formula & symmetry & case & observed & theory & remark & result \\
\hline
orthorhombic Zr-Cd-In compound Zr2Cd3In3 & Pmmm & (001) slab & - & the study of adsorption in the RPA (on RPBE's orbitals and structures) & - & E_top − E_other for CO (RPA, most favorable other site) 0.35 eV \\
tetragonal Pt-Ni-Sn compound Pt2NiSn & I4/mmm & - & - & LDA & - & computed E_gap 0.00 eV \\
hexagonal ordered Hf0.25Ti0.75 & P63/mmc & (20-21) slab & - & r2SCAN & - & surface energy σ 2.07 J m-2 \\
triclinic TcSi7O16 & P1 & - & - & r2SCAN0 & - & computed smallest direct band-gap energy Eg,dir 4.19 eV; crystal density 2.48 g cm⁻³; ΔE vs. competing phases 130 meV per atom \\
orthorhombic Sr-Ag-Zn compound Sr3Ag4Zn4 & Immm & - & - & r2SCAN & - & crystal density 6.00 g cm⁻³; ΔE vs. competing phases 34 meV per atom; cohesive energy 2.31 eV per atom; DOS at the Fermi level 0.50 per eV per atom \\
spinel CoCr2O4 & Fd-3m & - & bulk modulus 209 GPa (powder, synchrotron XRD in diamond anvil cell) & r2SCAN+rVV10 & - & compression modulus 206 GPa \\
rhombohedral HgHfF6 (mercury hafnium fluoride) & R-3 & - & - & r2SCAN & - & computed E_gap 4.22 eV \\
tetragonal MgCuAs (magnesium copper arsenide) & P4/nmm & - & - & r2SCAN & - & E_f -0.43 eV per atom \\
SrNi2Sb2 & I4/mmm & - & - & r2SCAN+rVV10 & - & mean atomic volume 20.9 Å³ per atom \\
trigonal GdZrNi2As2 (gadolinium zirconium nickel arsenide) & P-3m1 & - & - & r2SCAN & - & mean atomic volume 17.3 Å³ per atom \\
tetragonal NaCeMo2O8 (sodium cerium molybdenum oxide) & I-4 & - & - & r2SCAN & - & crystal density 4.93 g cm⁻³; ΔE vs. competing phases -41 meV per atom; cohesive energy 5.86 eV per atom \\
rhombohedral Sc-Cu compound Sc2Cu17 & R-3m & (01-12) slab & - & r2SCAN & - & surface energy σ 1.61 J m-2 \\
monoclinic BaPd2SnSb (barium palladium tin antimonide) & P21/m & (111) slab & - & r2SCAN & - & work function 3.74 eV \\
orthorhombic TiRuO4 (titanium ruthenium oxide) & Cmmm & - & - & r2SCAN & - & crystal density 5.59 g cm⁻³; ΔE vs. competing phases 62 meV per atom; cohesive energy 5.92 eV per atom; DOS at the Fermi level 0.10 per eV per atom \\
orthorhombic Gd-Mg-Au compound GdMg2Au & Cmcm & (010) slab & - & r2SCAN & - & work function 2.90 eV \\
orthorhombic perovskite ZnNaF3 & - & - & - & r2SCAN+rVV10 & - & computed E_gap 4.64 eV \\
monoclinic InMg2SbN4 & Pc & - & - & r2SCAN+rVV10 & - & E_f -0.49 eV per atom \\
orthorhombic ordered Rb2Mg0.125Hg0.875F4 & Pmmm & - & - & r2SCAN0 & - & total magnetic moment per atom 0.00 μB per atom \\
monoclinic Ba-Zn-In compound Ba2ZnIn3 & Cm & - & - & r2SCAN+rVV10 & - & E_f -0.55 eV per atom \\
tetragonal Co-Ni compound Co2Ni3 & I4/mmm & (001) slab & - & r2SCAN & - & surface energy σ 2.52 J m-2 \\
rhombohedral AgSb2Te4 & R-3m & - & - & r2SCAN+rVV10 & - & E_f -0.11 eV per atom \\
orthorhombic Sr3Rh8B6 (strontium rhodium boride) & Fmmm & - & - & r2SCAN & −0.71 eV on another face & adsorption energy E_ads of H at the r2SCAN level -1.22 eV \\
Hg3ZnTe4 & P-43m & (100) surface & - & HSE06, as a correction to r2SCAN+rVV10 & - & HSE06 ionization potential 5.11 eV; hybrid-functional (HSE06) electron affinity at the most stable facet 4.50 eV \\
Zr5CuPb3 & P63/mcm & - & - & r2SCAN & - & E_f -0.39 eV per atom \\